Simulation summary

[PBEsol] orthorhombic Ga2AlN2P (Imm2, orthorhombic), +1.6% biaxial strain in the (001) plane: volume = 14 Å³/atom
[r2SCAN] monoclinic Li3H3I2ClBr3 (Cm, monoclinic), +0.5% biaxial strain in the (001) plane: volume = 26 Å³/atom
[r2SCAN+rVV10] trigonal Sn3Ge8Pb (P3m1, trigonal): volume = 27 Å³/atom
[PET-MAD-S 1.6 (machine-learned potential)] hexagonal NaBeP (P-6m2, hexagonal): volume = 17 Å³/atom
[MACE-MPA-0 (machine-learned potential)] monoclinic KO3Cl (P21/m, monoclinic): volume = 19 Å³/atom [observed: volume 17.05 Å³/atom (diffraction)]
[PBEsol] CaAl2S4 (P-42m): volume = 24 Å³/atom
[MACE-MPA-0 (machine-learned potential)] orthorhombic AgAl5 (Pmmm, orthorhombic): volume = 17 Å³/atom
[vdW-DF-cx] tetragonal LaGe2TaO8 (I-4m2, tetragonal): volume = 13 Å³/atom
[PBEsol] rhombohedral In4AlNSb4 (R3m, rhombohedral): volume = 30 Å³/atom
[PBEsol] wurtzite MgS (P63mc, hexagonal), started as wurtzite: volume = 23 Å³/atom [observed: MgS (Fm-3m): volume 17.61 Å³/atom (diffraction)]
[HSEsol] D1a Ni4W: volume = 11 Å³/atom [observed: volume 11.67 Å³/atom (diffraction)]
[r2SCAN] chalcopyrite MgSiAs2 (I-42d, tetragonal): volume = 23 Å³/atom